DFT results

Compound	Symmetry	Case	expt.	Theory	Cell volume per atom [Å³/atom]
Fe3CoPdNi	Amm2	-	-	PET-OMat-S (machine-learned potential)	12.1
Li	Im-3m	-	volume 21.63 Å³/atom (293 K, diffraction)	DFT-PBE	20.2
anti-CdCl2-type Cs2O	-	at 0.5 GPa	Cs2O (R-3m) at ambient pressure: volume 33.10 Å³/atom (diffraction)	PET-OMat-S (machine-learned potential)	34.7
Al3In2P2As3	R3m	-	-	GFN1-xTB (tight binding)	23.3
In5P2Sb3	Imm2	+1% uniaxial strain along [010]	-	DFT-r2SCAN	31.2
Mo2WNb	Cmm2	-1.5% uniaxial strain along [100]	-	PET-OMat-S (machine-learned potential)	16.3
VTaO5	Cmmm	at 1.5 GPa	VTaO5 (Pnma) at ambient pressure: volume 16.19 Å³/atom (diffraction)	DFT-PBEsol	16.9
RuMo	P4/mmm	-	-	DFT-PBE	14.8